We ran r2SCAN+D3(BJ) on MgO8Sn7 (I4mm, no. 107) and found that its a is 3.811 Å and its c-axis lattice parameter is 37.82 Å. We ran DFT-PBEsol on La2Cu9Mn3As7 (P-6) (remark: not the ground state) and found that its a is 9.716 Å and its c-axis lattice parameter is 3.989 Å. As measured, it has a = 9.938, c = 4.019 Å (173 K, diffraction). When Al2Ga3InSb6 (C2, no. 5) is calculated with DFT (r2SCAN), the a is 6.218 Å, the cell length b is 18.66 Å and the c-axis lattice parameter is 6.213 Å. We ran DFT-PBEsol on SrWO4 (C2/c) and found that its a is 7.662 Å, its cell length b is 11.84 Å and its c-axis lattice parameter is 5.418 Å. When Co2GaZr5 (I4/mcm, no. 140) is calculated with DFT (r2SCAN), the a is 7.194 Å and the c-axis lattice parameter is 11.62 Å. We ran hybrid DFT (HSE06) on Pb4S3Se (Pmmn) and found that its a is 4.247 Å, its cell length b is 6.037 Å, its c-axis lattice parameter is 17.01 Å, its density ρ is 7.646 g/cm3, its mean nearest-neighbor separation is 2.986 Å and its shortest interatomic contact is 2.976 Å. When Au3GaSr (P4/nmm, no. 129) is calculated with DFT (r2SCAN), the a is 6.426 Å, the c-axis lattice parameter is 5.396 Å, the density ρ is 11.15 g/cm3, the mean nearest-neighbor separation is 2.686 Å and the average distance from Au to the nearest atom is 2.538 Å. We ran r2SCAN+D3(BJ) on a zinc substitutional on gold in AuF2 (Cmce, no. 64) (substitution level 1/8) and found that its a is 5.881 Å, its cell length b is 5.906 Å, its c-axis lattice parameter is 5.079 Å, its doped-site bond distance d_avg, averaged over the 4 nearest neighbours is 1.973 Å and its relative change in volume per atom is -3.344 %. We ran DFT (r2SCAN) on a chlorine substitutional on oxygen (next to 1 V) in alpha-O4Sr2V (substitution level 1/20) and found that its a is 3.837 Å, its c-axis lattice parameter is 12.94 Å, its avg. dopant–NN distance is 2.625 Å and its relative change in volume per atom is 4.137 %. We ran DFT (r2SCAN) on W substituting for Nb (12-fold site) in Nb5Se4 (I4/m) (1 in 15) and found that its a is 9.931 Å, its c-axis lattice parameter is 3.444 Å, its doped-site bond distance d_avg, averaged over the 12 nearest neighbours is 2.857 Å and its relative change in volume per atom is -0.425 %. We ran DFT (r2SCAN) on MgTa2S4 (Pnnm) and found that its a is 5.766 Å, its cell length b is 12.91 Å, its c-axis lattice parameter is 3.363 Å, its density ρ is 6.826 g/cm3, its mean nearest-neighbor separation is 2.478 Å and its average distance from S to its 4 nearest neighbors is 2.503 Å. When an arsenic substitutional on nitrogen in Hf3MgN (Cmcm, no. 63) (doped with 16.7% arsenic) is calculated with DFT (r2SCAN), the a is 3.358 Å, the cell length b is 11.77 Å, the c-axis lattice parameter is 9.364 Å, the doped-site bond distance d_avg, averaged over the 6 nearest neighbours is 2.538 Å and the relative change in volume per atom is 4.256 %. We ran DFT (r2SCAN) on Hf3Ti3Ge2Si (P-62m) and found that its a is 6.999 Å, its c-axis lattice parameter is 3.709 Å, its density ρ is 8.997 g/cm3, its mean nearest-neighbor separation is 2.660 Å and its shortest interatomic contact is 2.520 Å. We ran DFT (r2SCAN) on a zirconium substitutional on yttrium in CuS2Y (P2_1/c, no. 14) (substitution level 1/8) and found that its a is 6.352 Å, its cell length b is 6.964 Å, its c-axis lattice parameter is 6.701 Å, its doped-site bond distance d_avg, averaged over the 11 nearest neighbours is 2.933 Å and its relative change in volume per atom is -1.094 %. We ran DFT (r2SCAN) on a lead substitutional on indium in InMg7 (Fm-3m, no. 225) (substitution level 1/8) and found that its a is 8.980 Å, its doped-site bond distance d_avg, averaged over the 12 nearest neighbours is 3.205 Å and its relative change in volume per atom is 0.316 %. When a zinc substitutional on nickel in hexagonal NNi3 (substitution level 1/18) is calculated with DFT (r2SCAN), the a is 4.612 Å, the c-axis lattice parameter is 4.236 Å, the doped-site bond distance d_avg, averaged over the 2 nearest neighbours is 2.167 Å and the relative change in volume per atom is 1.707 %. When an arsenic substitutional on tellurium (next to 6 Pb) in PbSeSnTe (R-3m, no. 166) (substitution level 1/8) is calculated with DFT (r2SCAN), the a is 4.401 Å, the c-axis lattice parameter is 43.29 Å, the doped-site bond distance d_avg, averaged over the 6 nearest neighbours is 3.017 Å and the relative change in volume per atom is -2.069 %. We ran DFT (r2SCAN) on a gold substitutional on tin in CrSe4SnZn (Imma, no. 74) (substitution level 1/4) and found that its a is 7.599 Å, its cell length b is 7.612 Å, its c-axis lattice parameter is 11.10 Å, its doped-site bond distance d_avg, averaged over the 6 nearest neighbours is 2.703 Å and its relative change in volume per atom is -1.635 %. We ran DFT (r2SCAN) on Cl substituting for Se (next to 6 Pb) in Pb4SnS3Se2 (Cm) (1 in 6) and found that its a is 14.06 Å, its cell length b is 4.263 Å, its c-axis lattice parameter is 10.57 Å, its doped-site bond distance d_avg, averaged over the 6 nearest neighbours is 3.164 Å and its relative change in volume per atom is 0.074 %. When a lead substitutional on ruthenium in B2 RuTi (Pm-3m, no. 221) (doped with 6.25% lead) is calculated with DFT (r2SCAN), the a is 3.089 Å, the doped-site bond distance d_avg, averaged over the 8 nearest neighbours is 2.780 Å and the relative change in volume per atom is 2.219 %. We ran DFT (r2SCAN) on IrPd3Pt4 (I4/mmm, no. 139) and found that its a is 3.899 Å, its c-axis lattice parameter is 15.75 Å, its density ρ is 17.92 g/cm3, its mean nearest-neighbor separation is 2.749 Å and its shortest interatomic contact is 2.746 Å. When Ir3Ni5Si8 (Cm, no. 8) is calculated with DFT (r2SCAN), the a is 11.70 Å, the cell length b is 6.724 Å and the c-axis lattice parameter is 5.243 Å. We ran hybrid DFT (HSE06) on Ag3AsS4 (I-42m, no. 121) and found that its a is 5.762 Å, its c-axis lattice parameter is 11.14 Å, its density ρ is 4.730 g/cm3, its mean nearest-neighbor separation is 2.334 Å and its shortest interatomic contact is 2.189 Å. We ran DFT (r2SCAN) on Se5SiY5 (P-1, no. 2) and found that its a is 5.764 Å, its cell length b is 7.098 Å and its c-axis lattice parameter is 8.159 Å.